MgGeO3 in P4mm, at 1.5 GPa | PBE+D3(BJ) | calculated smallest direct gap: 2.522 eV; vs measured: MgGeO3 (Pbca) at ambient pressure: optical gap = 5.68 eV (polycrystal, 295 K, diffuse reflectance)
SrPbTi2O6 in I-42m, no. 121, lattice parameters set to SrCaTi2O6 values | HSE06 hybrid DFT | calculated smallest direct gap: 3.435 eV
ordered Rb0.75Na0.25MgF3 in Im-3m, no. 229 | DFT (PBE) | calculated smallest direct gap: 6.665 eV
high-temperature clinoenstatite (MgSiO3) in C2/c, -0.5% biaxial strain in the (010) plane | vdW-DF-cx | calculated smallest direct gap: 4.706 eV; vs measured: unstrained MgSiO3 (enstatite, Pbca): band gap = 8.8 eV (300 K, normal-incidence specular reflectance)
ZnO in P4_2/mnm, no. 136 | GW (G0W0@PBE) | calculated smallest direct gap: 1.750 eV; vs measured: ZnO (P63mc): band gap = 3.4 eV (0 K)
Si2N2O in Cmc21, -3% biaxial strain in the (010) plane | r2SCAN meta-GGA | calculated smallest direct gap: 5.944 eV
LiMnF3 in R-3, no. 148 | B3LYP | calculated smallest direct gap: 5.802 eV | largest spin moment on one atom: 4.595 μB
Cs2PdI6 in I4/mmm, -0.5% biaxial strain in the (001) plane | HSE06@PBE | calculated smallest direct gap: 1.223 eV
TiGeC2 in P63mc, +1.6% biaxial strain in the (0001) plane | PBE0 | calculated smallest direct gap: 2.961 eV
HfZr2SnO8 in C222, no. 21 | DFT (PBEsol) | calculated smallest direct gap: 4.142 eV
rutile TiO2, (110) in-plane biaxial strain of -1.2% | GFN1-xTB (tight binding) | calculated smallest direct gap: 1.492 eV; vs measured: unstrained TiO2 (rutile, P42/mnm): smallest direct gap = 3.2 eV
ZnCdTa2O7 in Imma, no. 74 | HSE06@PBE | calculated smallest direct gap: 3.797 eV
SiO2 in C222_1, no. 20 | DFT (PBEsol) | calculated smallest direct gap: 5.637 eV; vs measured: SiO2 (P42/mnm): optical gap = 8.75 eV (single crystal, 290 K, optical absorption threshold)
SnGe2STe2 in Cm, no. 8, uniaxial strain ∥ [010]: +2% | HSE06@PBE | calculated smallest direct gap: 0.946 eV
AlGe2TaO6 in P4/mmm, no. 123, pressure: 5 GPa | DFT (PBE) | calculated smallest direct gap: 1.276 eV
β-CsCl, pressure: 1.5 GPa | GW (G0W0@LDA) | calculated smallest direct gap: 7.810 eV; vs measured: CsCl (Pm-3m) at ambient pressure: band gap = 8.3 eV
MgSn5O6 in Pm, no. 6 | DFT-LDA | calculated smallest direct gap: 1.181 eV
FeInO3 in R32 | PBEsol0 | calculated smallest direct gap: 4.423 eV | largest spin moment on one atom: 3.978 μB
Mg2CdZn3O6 in P3m1 | DFT (PBE) | calculated smallest direct gap: 1.182 eV
ScInSi2O7 in C2 | mBJ | calculated smallest direct gap: 5.844 eV
M'-YTaO4 in P2/c, no. 13, pressure: 15 GPa | MS2 | calculated smallest direct gap: 4.583 eV; vs measured: YTaO4 (C2/c) at ambient pressure: band gap = 5.0 eV (transmittance)
ordered Hg0.75Zn0.25S0.5Se0.5 in P3m1, no. 156 | HSE06 hybrid DFT | calculated smallest direct gap: 0.440 eV
ordered GaTe0.5Se0.25S0.25 in P3m1, no. 156 | PBE+D3 | calculated smallest direct gap: 0.277 eV
ordered Hf0.25Zr0.5Ti0.25O2 in P2/m, no. 10, +2% equibiaxial strain in (001), other strain components zero | r2SCAN meta-GGA | calculated smallest direct gap: 2.655 eV
Cu2GaAlSe4 in I-4 | DFT (PBE) | calculated smallest direct gap: 0.400 eV
PbCaTiSnO6 in F-43m, no. 216, lattice parameters set to PbCaHfSnO6 values | HSE06 hybrid DFT | calculated smallest direct gap: 4.250 eV
LaYGa2O6 in P4/mmm, no. 123 | DFT (PBEsol) | calculated smallest direct gap: 3.074 eV
ordered Zn0.75Hg0.25Te in P6_3mc, no. 186 | DFT-LDA | calculated smallest direct gap: 0.739 eV
ordered Hg0.5Zn0.5S in Cm, no. 8 | PBEsol+D3(BJ) | calculated smallest direct gap: 0.711 eV
MgS in P6_3mc, no. 186, uniaxial strain ∥ [1-100]: -0.5% | HSE06@PBE | calculated smallest direct gap: 4.393 eV
Sc2InN3 in C2/m, +2.4% biaxial strain in the (001) plane, other dimensions held | DFT (PBE) | calculated smallest direct gap: 1.261 eV
ordered In0.5GaAl0.5O3 in Cm, no. 8, (001) in-plane biaxial strain of +1.6% | HSE06@PBE | calculated smallest direct gap: 3.900 eV